* Ti4Fe5CoGa2 in Amm2: DFT-PBE (remark: doubtful) magnetic moment per atom 0.57 μB/atom
* L12 Pd<sub>3</sub>Fe: LDA (VWN) magnetic moment per atom 1.08 μB/atom; vs expt.: saturation moment per atom 1.1 μB (magnetic induction)
* tetragonal MnCo<sub>3</sub> in P4/mmm, tetragonal: DFT-PBEsol magnetic moment per atom 2.03 μB/atom; vs expt.: Co0.75Mn0.25 (alloy, Fm-3m): saturation moment per atom 0.5 μB (magnetisation)
* awaruite (Ni<sub>3</sub>Fe): WC magnetic moment per atom 1.20 μB/atom; vs expt.: saturation moment per atom 1.2 μB (Cu3Au type, ordered, approximate)
* KFe2As2 in I4/mmm: DFT-PBE magnetic moment per atom 0.32 μB/atom
* half-Heusler NiMnSb in F-43m, (110) surface, 4.2 Å film: DFT-PBE magnetic moment per atom 1.34 μB/atom
* Co in Fm-3m: DFT (r2SCAN) magnetic moment per atom 1.81 μB/atom; vs expt.: saturation moment per atom 1.7 μB (close-packed cubic)
* orthorhombic Mn<sub>2</sub>PtNi<sub>9</sub> in Cmmm, orthorhombic: DFT-PBE magnetic moment per atom 0.94 μB/atom
* monoclinic MgMnS<sub>2</sub> (010) in Cm, monoclinic, 5.5 Å film: DFT-PBE (remark: not the ground state) magnetic moment per atom 1.25 μB/atom
* CeSn<sub>3</sub>, film with its surfaces parallel to the (111) planes, about 8 Å thick, with La for the outermost Ce: DFT (LDA) magnetic moment per atom 0.08 μB/atom
* rhombohedral MnGa<sub>2</sub>S<sub>4</sub> (manganese thiogallate) in R3m, rhombohedral, atomically thin sheet, 1 layer: PBE+D3(BJ) magnetic moment per atom 0.60 μB/atom
* ilmenite-type MnNiO<sub>3</sub> (0001), 13.7 Å film: DFT-PBEsol (remark: not the ground state; doubtful) magnetic moment per atom 0.98 μB/atom
* monoclinic CoPd in C2/m, monoclinic: DFT-PBE magnetic moment per atom 1.10 μB/atom; vs expt.: CoPd (Fm-3m): saturation moment per atom 1.16 μB (extrapolated to 0 K and infinite field, magnetic induction)
* α-chromium metal (001), 9.8 Å film: DFT-PBEsol (remark: doubtful) magnetic moment per atom 0.53 μB/atom
* Fe<sub>2</sub>Co, film with its surfaces parallel to the (001) planes, about 12 Å thick ({110} on the underlying cubic axes): PW91 magnetic moment per atom 2.33 μB/atom
* cubic NiIr<sub>3</sub> in Pm-3m, cubic: DFT-PBE magnetic moment per atom 0.32 μB/atom